Calculated properties

Ge3Sn (space group P3m1) | GFN1-xTB (tight binding) | average volume per atom 26 A^3/atom
Ga7AlN8 (space group P3m1) | MACE-MPA-0 (machine-learned potential) | average volume per atom 12 A^3/atom
MgZnO2 (space group Pmm2, #25), P-4m2 order | PBEsol | average volume per atom 12 A^3/atom
Ga7AlP8 (space group P-4m2, #115) | PBEsol | average volume per atom 20 A^3/atom
B2 ruthenium aluminide (space group Pm-3m, #221), +1.5% biaxial strain in the (111) plane | AM05 | average volume per atom 13 A^3/atom [measured: unstrained RuAl (Pm-3m): volume = 13.39 Å³/atom (diffraction)]
C15 CeMg2 (space group Fd-3m, #227) | PBEsol | average volume per atom 26 A^3/atom
ThRh2Si2 (space group I4/mmm), -1.2% biaxial strain in the (100) plane | r2SCAN | average volume per atom 17 A^3/atom
PbSnSTe (space group Amm2, #38) | rev-vdW-DF2 | average volume per atom 29 A^3/atom